Simulation summary

Compound	Space group	Case	Method	Remark	Result	lab value
Y3AuZn2	P-3m1, #164	Cd at the Au position (Cd_{Au}), 1/6 substitution	BEEF-vdW	-	DOS near EF (about ±0.4 eV) 0.881 states/eV per atom	-
Ni3Co	P63/mmc	-	WC	-	DOS near EF (about ±0.4 eV) 1.403 states/eV per atom; spin polarization near EF -73.24 %; maximum local spin moment 1.771 Bohr magnetons	Ni3Co (alloy, Fm-3m): ordered moment 1.9 μB (for Co, neutron diffuse scattering)
Sc3AgRh2Ge3	Amm2, #38	-	SevenNet-l3i5 (machine-learned potential)	-	incompressibility 124 GPa	-
Cs2ThI6	-	(111) film, about 14 Å thick (on the ordered crystal's own axes), with Br for the outermost I	HSE06	-	E_vac − E_VBM 6.37 eV	-
ordered IrBiTe0.25S0.75	R3, #146	-	HSE06	-	D_calc 12.40 g/cm³; average nearest-neighbor distance ⟨dNN⟩ 2.541 Å; cell length a 8.916 Å; unit cell dimension c 10.67 Å; average nearest-neighbor distance around Te (CN = 4) 2.635 Å; average nearest-neighbor distance around S (CN = 4) 2.528 Å	-
ordered Mg0.25Cd0.5Zn0.25O	Cm, #8	neutral Cd vacancy (V_{Cd}) (site 4 of 4), 32-atom supercell, elemental reference states	r²SCAN	-	defect formation enthalpy ΔHf 5.42 eV	-
Mn2Ga2Sn	-	(0001) film, about 15 Å thick (on the ordered crystal's own axes), with Pb for the outermost Ga	vdW-DF2	-	DOS near EF (about ±0.2 eV) 0.773 states/eV per atom; spin polarization near EF -12.23 %; maximum local spin moment 2.456 Bohr magnetons	-
Ca3Ni2Ga3	P-1, #2	neutral Ga on the Ni site (Ga_{Ni}), 32-atom supercell, elemental reference states	vdW-DF2	doubtful: it includes the strain energy of another functional's geometry	defect formation enthalpy ΔHf 0.90 eV	-
Hf2Zr2SiC2	Cmcm, #63	-	r²SCAN	-	DOS near EF (about ±0.4 eV) 0.420 states/eV per atom; Voigt–Reuss–Hill shear modulus 107.9 GPa; VRH Young's modulus 268.7 GPa; ΔH_mix relative to Zr4SiC2 (Cmcm) and Hf4SiC2 (Cmcm) 22.14 meV atom⁻¹; Poisson's ratio νH in the Hill approximation 0.245; polycrystalline longitudinal sound velocity 6.000 km s⁻¹	-
Hf2TiCN2	P-3m1, #164	Zr at the Hf position (Zr_{Hf}), 1/8 substitution	r²SCAN	-	cell length a 3.178 Å; unit cell dimension c 7.708 Å; average bond length at the dopant site (6 nearest neighbors) 2.289 Å; change in cell volume per atom 0.430 %	-
Ta5Ni4P4	P-1, #2	Co at the Ni position (Co_{Ni}), 1/8 substitution	GGA-PBEsol	-	DOS near EF (about ±0.4 eV) 0.454 states/eV per atom	-
Ta3TeI7	P63mc, #186	atomically thin sheet, 2L	r2SCAN+D3(BJ)	-	energy of cleavage 0.34 J m-2	-
Cd7S5Se2	I-4m2, #119	neutral Cd vacancy (V_{Cd}) (site 1 of 4), 28-atom supercell, elemental reference states	GGA-PBEsol	doubtful	defect formation enthalpy ΔHf 3.77 eV	-
Sc3Zn2Ga	P-3m1	(11-20) surface, 4.7 Å film	r²SCAN	-	theoretical bandgap 0.00 eV	-
L12 PdCu3	Pm-3m, #221	Ru at the Cu position (Ru_{Cu}), 1/24 substitution	r²SCAN	-	cell length a 3.683 Å; average bond length at the dopant site (12 nearest neighbors) 2.627 Å; change in cell volume per atom 0.923 %	-
L12 FePd3	-	-	GGA-PBEsol	-	net magnetization 1.08 Bohr magnetons per atom	saturation moment per atom 1.1 μB (magnetic induction)
Ni3Zn2B	C2/m, #12	Ga at the B position (Ga_{B}), 1/6 substitution	HISS	-	DOS near EF (about ±0.4 eV) 0.267 states/eV per atom	-
1T-tantalum carbosulfide	-	atomically thin sheet, 1L nanosheet	LDA	-	E_vac − EF 5.61 eV	-
Cs2NpBr6	Fm-3m, #225	-	HSE06	not the ground state	maximum local spin moment 3.198 Bohr magnetons	-
Mg2La3Pt2AuIn	Amm2	(010) surface, 13.2 Å film	r2SCAN+SOC	doubtful: it includes the strain energy of another functional's geometry	specific surface energy 1.16 J m-2	-
Zr8C3N2	C2/m, #12	O at the C position (O_{C}) (site 2 of 2), 1/6 substitution	HSE06	-	substitution energy E_sub -2.52 eV	-
MgYAu2	P4/mmm, #123	neutral Y vacancy (V_{Y}), 32-atom simulation cell	TM	-	DOS near EF (about ±0.4 eV) 0.492 states/eV per atom	-
SrCuBiSe3(010) surface	P21/m, #11	thickness t = 6.1 Å	HSE06	-	CBM depth below vacuum 3.51 eV	-
Sc3HfPd4(11-20) surface	R-3m, #166	thickness t = 11.6 Å	HSE06	-	theoretical bandgap 0.00 eV	-